DFT results

[GGA-PBEsol] InGaO3 [Cm], +1.5% uniaxial strain along [010], other dimensions held: electron band mass = 0.19 m0
[GGA-PBEsol] Bi2RuFeO6 [R3], -2.4% biaxial strain in the (0001) plane: magnetization M = 0.39 μ_B/atom
[LDA] Cr2OSCl2 [Pmm2], on the lattice of Cr2OSBr2: magnetization M = 1.00 μ_B/atom
[GGA-PBE] TaNb2C3 [P-3m1]: ΔEf = -0.65 eV atom⁻¹
[MEAM (force field)] 2H-carborundum [P63mc], +1.2% biaxial strain in the (10-10) plane: strain-induced change in total energy = 4.745 meV/atom, average in-plane stress (σxx + σyy)/2 (tensile > 0) = 6.005 GPa
[LAK] TaV5C4Si2 [P-3m1] (remark: doubtful: it includes the strain energy of another functional's geometry): ΔEf = -0.49 eV atom⁻¹
[GGA-PBE] CdI2 (cadmium(II) iodide), ultrathin sheet: calculated smallest direct gap = 2.648 eV
[optB86b-vdW] FeCoNi2 [Pmm2], +0.5% uniaxial strain along [001]: V/N = 10.8 Å³/atom
[rev-vdW-DF2] Re4SSeTe6 [P3m1]: density of states within about 0.4 eV of the Fermi energy = 0.846 states/eV per atom, degree of spin polarisation around EF = 7.25 %, largest local magnetic moment (spin contribution) = 0.351 μB
[GGA-PBE] SnCuO2 [Pm]: ΔEf = -0.85 eV atom⁻¹
[GGA-PBE] Ga4Al3As7 [Cm], Cm order with 43% unlike pairs: ΔEf = -0.40 eV atom⁻¹
[GGA-PBEsol] HfNb2Mo3N6 [P3m1], +1.5% uniaxial strain along [1-100]: density of states within about 0.4 eV of the Fermi energy = 0.382 states/eV per atom, strain-induced change in total energy = 2.835 meV/atom, stress along the uniaxial loading direction (positive for tension) = 6.077 GPa
[r²SCAN] CV2 [P-3m1]: minimum optical phonon frequency ω_min at the Γ point (imaginary modes negative) = 218.3 1/cm
[rev-vdW-DF2] Sn2AsI [Pmc21]: ΔEf = -0.18 eV atom⁻¹
[GFN1-xTB (tight binding)] Ti [Im-3m]: V/N = 17.8 Å³/atom; vs experimental value: volume 17.68 Å³/atom (298 K, diffraction)
[GGA-PBEsol] CoCu2 [I4/mmm]: Drude plasma energy ħω_p along the c axis = 6.449 eV, ρ0λ averaged over transport directions = 7.160 10⁻¹⁶ Ω m², product of resistivity and electron mean free path in the ab plane = 6.695 10⁻¹⁶ Ω m², c-axis resistivity–mean free path product = 8.316 10⁻¹⁶ Ω m²
[MACE-MPA-0 (machine-learned potential)] EuSrTi2O6 [I-42m]: minimum optical phonon frequency ω_min at the Γ point (imaginary modes negative) = -42.09 1/cm
[GGA-PBE] ordered PtGe0.5Si0.5 [Pmc21], -2% biaxial strain in the (001) plane: lattice constant a = 3.622 Å, unit-cell edge length b = 5.968 Å, c lattice constant = 5.879 Å, theoretical density = 12.83 g/cc, average nearest-neighbor distance ⟨dNN⟩ = 2.453 Å, minimum first-shell coordination distance d_min of Pt = 2.426 Å
[GGA-PBE] RuCoPdNi [Pmmm], -1.5% biaxial strain in the (001) plane: d_max from Ni to its first coordination shell = 2.710 Å, lattice strain Δd/d0 of the (001) planes = 1.449 %
[revPBE+D3(BJ)] Sb2S3 (antimony(III) sulfide) [C2/m], -3% uniaxial strain along [100] (remark: doubtful: the k-points may have missed a band edge, or a crossing of bands): electron band mass = 0.22 m0
[GW (G0W0@PBE)] ScGaAl2N4 [P-42m], at 15 GPa: calculated energy band gap = 4.37 eV
[HSE06] TiSSe, sheet, on the lattice of HfSSe (remark: doubtful): ionisation energy = 6.08 eV
[LDA] Al2B4N5P [Cm], at 0.5 GPa: density of states within about 0.4 eV of the Fermi energy = 0.088 states/eV per atom
[GGA-PBEsol] rammelsbergite (NiAs2) [Pnnm], +1.6% biaxial strain in the (001) plane: d_max from Ni to its first coordination shell = 2.381 Å, lattice strain Δd/d0 of the (001) planes = -1.710 %
[GGA-PBE] W6PtAl [Pm-3]: ΔEf = -0.05 eV atom⁻¹
[GFN1-xTB (tight binding)] In2GaAl3P6 [Cm]: modulus of rigidity (Hill average) = 33.61 GPa, VRH Young's modulus = 86.97 GPa
[GGA-PBEsol] Mg3CdSnSiO8 [R3m]: ΔEf = -2.25 eV atom⁻¹
[r²SCAN] Hf5NbN6 [P-3m1], +1% biaxial strain in the (0001) plane, other dimensions held: calculated energy band gap = 0.00 eV
[SCAN] ordered InTe0.5Se0.5, ultrathin sheet: mh* (harmonic average over directions) = 0.771 m0
[mBJ] ScZnInO4 [R3m]: mh* (harmonic average over directions) = 2.090 m0
[LAK] AgSbSSe [R3m] (remark: doubtful: it includes the strain energy of another functional's geometry): ΔEf = -0.18 eV atom⁻¹
[GGA-PBEsol] ordered Sn0.5Ge0.5 [R-3m] (remark: doubtful: the k-mesh, or the interpolation on it, may be too coarse): density of states within about 0.2 eV of the Fermi energy = 0.048 states/eV per atom